First-principles data

1. Bi4Se3Te3 [C2/m]: r2SCAN+D3(BJ) mean nearest-neighbour (NN) distance of bismuth for a coordination number of 6 3.061 Å
2. monoclinic ordered Ge₀.₂₅Si₀.₇₅O₂ [C2], neutral vacancy on the silicon sublattice (site 1 of 2), periodic cell with 24 atoms: PBE0@PBE calculated gap between the highest occupied and lowest unoccupied levels 3.186 eV, net spin magnetization integrated over the cell 4 μ_B, maximum atom-resolved spin moment 0.587 μ_B
3. trigonal Al₃AuCo [P3m1]: LDA density of states N(E) averaged over approximately EF ± 0.2 eV 0.229 states/eV per atom
4. antiperovskite InTi₃C [Pm3̄m], tantalum substitutional on titanium, with 8.33% tantalum: GGA-PBE density of states N(E) averaged over approximately EF ± 0.4 eV 0.721 states/eV per atom
5. CuCa₂O₂Br₂, tellurium substitutional on bromine in a sheet, substituted fraction x = 1/8: PW91 (remark: doubtful) E_vac − EF 5.71 eV
6. monoclinic ordered Hf₀.₅Ti₀.₅TaSi₄ [Cm]: optB88-vdW (remark: doubtful: it includes the strain energy of another functional's geometry) ΔEf -0.31 eV/atom
7. trigonal MoSeTe [P3m1], 2D sheet, 4-layer: PBE+D3(BJ) calculated band gap Eg 0.00 eV
8. hexagonal BiLi₃(0001) [P6₃/mmc], 17.0 Å thick layer: RPBE electron affinity (EA) 2.27 eV
9. CuPt-ordered InSb₀.₅As₀.₅(112̄0), 9.1 Å thick layer: HSE06+D3(BJ) calculated band gap Eg 1.21 eV; vs expt.: InSb0.5As0.5 (alloy, zinc blende, F-43m): band gap 0.11 eV (film, 5 K, magneto-infrared transmission)
10. CdZnSiO4 [I212121], Sb substituting for Si, 1 in 4: GGA-PBEsol (remark: doubtful) net spin magnetization integrated over the cell 0.406 μ_B, maximum atom-resolved spin moment 0.052 μ_B
11. trigonal Co₃Ti₃GeSi₂ [P31m], neutral titanium-on-silicon antisite, periodic cell with 27 atoms: GGA-PBE mean radial displacement of the defect's first coordination shell (positive outward) 0.100 Å, maximum atomic displacement in the host lattice 0.192 Å
12. orthorhombic NiGe [Pnma], (010) surface, 3.5 Å film: LDA surface energy per unit area 1.63 J m-2